Simulation summary

* TiZrSn2O6 (No. 99): GW (G0W0@PBEsol) (remark: doubtful: the step to a band edge, which was taken from another method's bands, may not hold here) calculated band gap 2.92 eV
* L12 Pd3Ti: MACE-MPA-0 (machine-learned potential) lowest optical phonon at the zone centre (negative if imaginary) 146.2 cm⁻¹
* SnTi2Pb3O9 (No. 99): DFT-PBEsol electron effective mass 0.77 m_e
* In4SbBi3 (No. 38), -1.6% [010] uniaxial strain: DFT-PBE calculated band gap 0.00 eV
* perovskite SnSrO3 (No. 62), ε = +2% along [010], all other strain components zero: DFT (r2SCAN) calculated band gap 2.11 eV [experiment: unstrained SnSrO3 (Pnma): band gap = 3.9 eV (powder, 295 K, UV-Vis-NIR reflectance)]
* Cd3SeTe2 (No. 21), biaxially strained by -4.5% in the (100) plane: MACE-MPA-0 (machine-learned potential) energy relative to the unstrained cell 25.71 meV/atom, mean in-plane stress, positive in tension -2.897 GPa
* AlGaIn2O6 (No. 187), +2.25% [0001] uniaxial strain: GW (G0W0@PBE) calculated band gap 3.35 eV
* YInN2 (No. 160): DFT-PBEsol elastic constant C33 201.6 GPa, elastic constant C44 23.55 GPa, Poisson's ratio (Hill average) 0.369, longitudinal speed of sound in a polycrystal 5.410 km/s, transverse speed of sound in a polycrystal 2.462 km/s, elastic Debye temperature 323.4 K
* hexagonal FeTe: rev-vdW-DF2 volume 18.0 Å³/atom [experiment: volume = 17.67 Å³/atom (diffraction)]
* Co11NdTm2C4 (No. 191): DFT-PBE lattice constant a 5.030 Å, lattice constant c 9.500 Å
* Pt3Cs2S2Se2 (No. 42), biaxially strained by +1% in the (001) plane: DFT-PBEsol (remark: doubtful) electron effective mass 1.00 m_e
* VTa3N4O4 (No. 8), +3% [010] uniaxial strain: RPBE calculated band gap 1.22 eV
* AlRuTaTi (No. 47): DFT-PBE (remark: doubtful: it relaxed to a cell whose proportions differ from the given one's by over 8%) formation energy -0.36 eV/atom
* GaBAsSb (No. 160): PBE+D3(BJ) hole mass (harmonic mean over directions) 0.145 m_e, shear modulus (Hill average) 56.01 GPa, Young's modulus (Hill average) 135.9 GPa, elastic constant C11 162.1 GPa, elastic constant C12 37.18 GPa
* Ti2SnBaO6 (No. 38): mBJ electron effective mass 1.15 m_e
* LiRbSe (No. 216): GW (G0W0@PBE) calculated smallest direct gap 3.547 eV
* ZrSiO4 (No. 26): DFT-PBEsol formation energy -3.04 eV/atom [experiment: ZrSiO4 (phase not stated): formation enthalpy = -2033 kJ/mol (298 K)]
* WMnC2 (No. 38): r2SCAN+rVV10 (remark: doubtful: it includes the strain energy of another functional's geometry) formation energy 0.72 eV/atom
* BiSb3Se3Te3, 2D form, biaxial strain ε∥ = -1.2%: DFT-PBEsol hole mass (harmonic mean over directions) 0.225 m_e, energy relative to the unstrained cell 2.568 meV/atom, mean in-plane stress, positive in tension -1.040 N/m
* InPt4Pr (No. 216), biaxially strained by +1% in the (001) plane: MACE-MPA-0 (machine-learned potential) volume 19.4 Å³/atom
* GaInN2 (No. 115): SevenNet-l3i5 (machine-learned potential) volume 13.8 Å³/atom
* Rb2GeSe3 (No. 12), biaxially strained by +1.5% in the (001) plane: PET-OMat-S (machine-learned potential) volume 37.6 Å³/atom [experiment: unstrained Rb2GeSe3 (C2/m): volume = 33.99 Å³/atom (diffraction)]
* HfV2CN2 (No. 139): PET-OMat-S (machine-learned potential) elastic constant C11 431.4 GPa, elastic constant C12 172.0 GPa, elastic constant C13 137.8 GPa, elastic constant C33 557.3 GPa, elastic constant C44 -148.1 GPa
* AlInSb2 (No. 156): DFT-PBEsol calculated band gap 0.34 eV